First-principles data

compound  symmetry  system  method  remark  theoretical least direct gap [eV]  measured
La4InSbS9  P4_12_12  at the r2SCAN geometry  LC-ωPBE  -  8.05  optical gap = 2.07 eV
tin hexaselenohypodiphosphate  P2_1/c  structure relaxed with r2SCAN+rVV10  B3LYP  it relaxed far from the starting structure  2.38  band gap = 1.73 eV (single crystal)
Ba2GdInTe5  Cmc21  on the r2SCAN+rVV10 structure  B3LYP  -  1.73  -
barium chromate(VI)  Pnma  -  hybrid DFT (HSE06)  -  4.58  band gap = 2.63 eV
SrBi2Nb2O9  Cmc21  on the r2SCAN structure  LAK  -  2.90  band gap = 3.43 eV (powder, UV-visible absorption edge)
B1 strontium monoselenide  -  structure relaxed with r2SCAN+rVV10  B3LYP  -  4.19  smallest direct gap = 4.47 eV (NaCl type, single crystal, 2 K, direct gap at X point)
ferrous aluminate spinel  -  -  B3LYP  -  3.54  -
titanium trisulphide  P2_1/m  structure relaxed with r2SCAN+rVV10  B3LYP  it relaxed far from the starting structure  1.58  band gap = 1.3 eV
Ruddlesden-Popper Ba3Zr2S7  P4_2/mnm  -  LAK  -  1.43  band gap = 1.28 eV (single crystal, 295 K, photoluminescence peak)
ilmenite magnesium titanium trioxide  -  -  LAK  -  4.14  band gap = 3.7 eV (geikielite)
Li2In2GeS6  Cc  -  B3LYP  -  3.43  band gap = 3.45 eV (powder)
gamma-caesium lead triiodide  -  structure relaxed with r2SCAN+rVV10  PBE0  -  2.93  -
Cs3Cu2I5  Pnma  structure relaxed with r2SCAN+rVV10  LC-ωPBE  -  8.65  band gap = 3.8 eV (single crystal)
La3CuGeSe7  P63  -  vdW-DF-cx  -  1.16  band gap = 2.0 eV (hexagonal, approximate value)
1T-HfTe2  P-3m1  -  r2SCANh  -  1.24  -
monoclinic GaTe  C2/m  on the r2SCAN+rVV10 structure  HSE06 with spin-orbit coupling  -  1.64  band gap = 1.66 eV (monoclinic layered, photoluminescence)